cubic Ba<sub>2</sub>AgSb (110) surface (Fm-3m, cubic), 8.9 Å thick film by PBE+D3(BJ) -> electron affinity 2.19 eV
trigonal Ag<sub>2</sub>CeAs<sub>2</sub> (11-20) surface (P-3m1, trigonal), 8.7 Å thick film by PBE -> electron affinity 4.07 eV
C, P substituting for C in a sheet, 3.12% P by PBE0 -> electron affinity 3.68 eV
orthorhombic TaIrSi<sub>2</sub> (100) surface (Pmn2<sub>1</sub>, orthorhombic), 4.1 Å thick film by PBE -> electron affinity 4.58 eV
wurtzite MgTe (10-10) surface, 15.8 Å thick film by r2SCAN -> electron affinity 3.01 eV
Ga2AlP2Sb (P3m1), (11-20) surface, 8.0 Å film by PBE -> electron affinity 4.12 eV
rhombohedral YInTeSe (11-20) surface (R3m, rhombohedral), 6.3 Å thick film by PBEsol -> electron affinity 3.26 eV
rhombohedral MoSeTe (R3m, rhombohedral), two-dimensional structure, 1 monolayer by PBE+D3(BJ) (remark: doubtful) -> electron affinity 4.10 eV
monoclinic MgZnI<sub>4</sub> (P2/m, monoclinic), two-dimensional structure, 1 monolayer by LDA -> electron affinity 4.49 eV
GeSnSSe (R3m), (11-20) surface, 8.0 Å film by HSE06@PBE -> electron affinity 3.70 eV
SnBiSbSe<sub>4</sub>, two-dimensional structure by SCAN -> electron affinity 4.98 eV
rhombohedral GaAlO<sub>3</sub> (11-20) surface (R-3, rhombohedral), 4.9 Å thick film by PBEsol -> electron affinity 4.69 eV
monoclinic Pb<sub>2</sub>SnGeS<sub>4</sub> (Pm, monoclinic), two-dimensional structure, 1 monolayer by LDA (remark: doubtful) -> electron affinity 3.00 eV
rock-salt BaO (001) surface, 11.0 Å thick film by r2SCAN -> electron affinity 0.70 eV [measured: BaO (Fm-3m): electron affinity = 0.57 eV (powder, quoted from Tsou and Hensley)]
monoclinic YIn<sub>2</sub>GaN<sub>4</sub> (010) surface (Cm, monoclinic), 7.1 Å thick film by r2SCAN+D3(BJ) -> electron affinity 3.40 eV
In2BSb3 (Imm2), (100) surface, 4.2 Å film by PBEsol -> electron affinity 3.94 eV
AlGaN2 (R-3m), (10-10) surface, 5.1 Å film by HSE03 -> electron affinity 3.90 eV
HfZrP<sub>2</sub>Cl<sub>2</sub>, two-dimensional structure by WC -> electron affinity 4.72 eV
rhombohedral Hf<sub>2</sub>CoCuGe<sub>2</sub> (11-20) surface (R3m, rhombohedral), 8.2 Å thick film by PBEsol -> electron affinity 4.15 eV
2H-WSSe, two-dimensional structure, 1 monolayer by PBE (remark: doubtful) -> electron affinity 3.34 eV
HfO<sub>2</sub>, film with its surfaces parallel to the (001) planes, t ≈ 10 Å, outermost O atoms replaced with Se by PBEsol -> electron affinity 4.12 eV
rhombohedral B<sub>2</sub>NP (11-20) surface (R3m, rhombohedral), 5.8 Å thick film by PBEsol -> electron affinity 4.25 eV
thortveitite-type In2Ge2O7 (C2/m), (110) surface, 16.0 Å film by PBEsol -> electron affinity 5.97 eV
orthorhombic LiCaN (010) surface (Pnma, orthorhombic), 7.3 Å thick film by PBEsol+D3 -> electron affinity 2.34 eV